We ran LDA on Cu2Co3Ba (P6/mmm) and found that its total magnetic moment per atom is 0.62 μB per atom.
We ran r²SCAN+D4 on C6H4N2O4 (P21/c) (under an applied pressure of 3 GPa) and found that its V/N is 8.9 Å^3/atom. When C6H4N2O4 (P21/c) at ambient pressure is measured, the volume is 10.42 Å³/atom (diffraction).
When Ni4Pd3Co (I4/mmm) is calculated with PET-OMat-S (machine-learned potential), the G_VRH is 76.87 GPa, the Young's modulus (Voigt–Reuss–Hill average) is 202.0 GPa, the second-order elastic constant C11 is 248.8 GPa, the second-order elastic constant C12 is 145.9 GPa, the second-order elastic constant C13 is 150.8 GPa and the second-order elastic constant C33 is 236.5 GPa.
We ran HSE06 on PbNiY (P63/mmc) and found that its second-order elastic constant C33 is 104.5 GPa, its second-order elastic constant C44 is 53.72 GPa, its ν_H is 0.312, its longitudinal sound speed in the polycrystalline material is 3.826 km/s, its transverse elastic wave velocity in the polycrystal is 2.002 km/s and its Debye temperature from elastic wave velocities is 240.9 K.
When Ru3WAl2Ti2 (P4mm) is calculated with SevenNet-0 (machine-learned potential), the E_form is -0.65 eV atom⁻¹.
We ran HSE06 on LiLuF4 (I41/a) and found that its computed E_gap is 10.06 eV. When LiLuF4 (I41/a) is measured, the band gap is 11.0 eV (scheelite).
We ran EAM (force field) on TaMoCo10 (R-3) and found that its second-order elastic constant C44 is 49.25 GPa, its ν_H is 0.375, its longitudinal sound speed in the polycrystalline material is 4.897 km/s, its transverse elastic wave velocity in the polycrystal is 2.190 km/s and its Debye temperature from elastic wave velocities is 321.4 K.
When Al4Sc2InN7 (R3m) is calculated with r2SCAN, the hole effective mass (harmonic mean over directions) is 0.760 m_e.
When Al2CuTi (P4/mmm) is calculated with PBEsol, the N(E) within ~0.2 eV of E_F is 0.532 states/eV per atom, the mean Fermi velocity ⟨v_F⟩ is 4.185 10⁵ m/s, the G_VRH is 72.83 GPa, the Young's modulus (Voigt–Reuss–Hill average) is 183.2 GPa, the second-order elastic constant C11 is 204.1 GPa and the second-order elastic constant C12 is 76.52 GPa.
When BiCu2YO2Se2 (Cmm2) (ordered Cmm2 structure) is calculated with PBEsol, the V/N is 16.3 Å^3/atom.
When MnY2S4 (Fd-3m) is calculated with LDA, the conduction-band effective mass is 0.17 m_e.
We ran WC on B6NP4As (P3m1) (under an applied pressure of 2.5 GPa) and found that its computed E_gap is 0.30 eV.
When ZnBa2O3 (Immm) (-1% strain applied along the [100] axis) is calculated with HSE06, the computed minimum direct band gap is 2.213 eV, the strain-induced change in total energy is 0.663 meV per atom and the σ_uniaxial (tensile > 0) is -1.005 GPa.
We ran PBEsol on Nb8Ru3Zn (P4/mmm) and found that its second-order elastic constant C33 is 303.9 GPa, its second-order elastic constant C44 is 65.48 GPa, its ν_H is 0.380, its longitudinal sound speed in the polycrystalline material is 5.513 km/s, its transverse elastic wave velocity in the polycrystal is 2.429 km/s and its Debye temperature from elastic wave velocities is 322.6 K.
We ran HSE06 on RhPd3La4 (P-1) (P1 ordered phase, 25% dissimilar pairs) (remark: doubtful: it includes the strain energy of another functional's geometry) and found that its energy relative to the ordered Cm structure is -4.713 meV per atom.
We ran r2SCAN on TaTiSi3C5 (Cm) (+2% uniaxial strain along [001]) and found that its N(E) within ~0.2 eV of E_F is 0.156 states/eV per atom, its strain-induced change in total energy is 5.149 meV per atom and its σ_uniaxial (tensile > 0) is 7.224 GPa.
When carbon disulfide (P42/mnm) (under an applied pressure of 0.5 GPa) is calculated with r²SCAN+D3(BJ), the computed E_gap is 2.95 eV.
We ran PBEsol+U on Al2CoY (Cmcm) and found that its N(E) within ~0.2 eV of E_F is 0.743 states/eV per atom.
When WV3S2Se6 (P3m1) is calculated with r²SCAN+SOC, the total magnetic moment per atom is 0.24 μB per atom.
We ran HSE06+D3 on CH3Cl3Sn (Pnma) (under an applied pressure of 3 GPa) and found that its cell parameter a is 6.028 angstrom, its b is 8.956 angstrom, its c-axis length is 9.792 angstrom, its theoretical density is 3.017 g cm⁻³, its average nearest-neighbor distance ⟨d_NN⟩ is 1.676 angstrom and its shortest H–neighbor distance in the first coordination shell is 1.084 angstrom. Experimentally, CH3Cl3Sn (Pnma) has a = 6.411, b = 9.564, c = 10.637 Å (293 K, diffraction, on the paper's own axes).
We ran r2SCAN on In4Pd6AgAu (P3m1) and found that its N(E) within ~0.4 eV of E_F is 0.342 states/eV per atom.
When InMgCu2Ag2Sc2 (P-4m2) (at the lattice parameters of Sc2Ag2Cu2InGa) is calculated with PBEsol, the N(E) within ~0.2 eV of E_F is 0.525 states/eV per atom, the G_VRH is 41.85 GPa, the Young's modulus (Voigt–Reuss–Hill average) is 111.9 GPa, the second-order elastic constant C11 is 189.7 GPa, the second-order elastic constant C12 is 51.73 GPa and the second-order elastic constant C13 is 101.5 GPa.
We ran PBEsol on ordered CaZr0.5Ti0.5O3 (P4/mmm) (remark: doubtful) and found that its conduction-band effective mass is 0.65 m_e.
When SnWS2Se2 (P3m1) is calculated with r²SCAN+rVV10, the V/N is 22.1 Å^3/atom.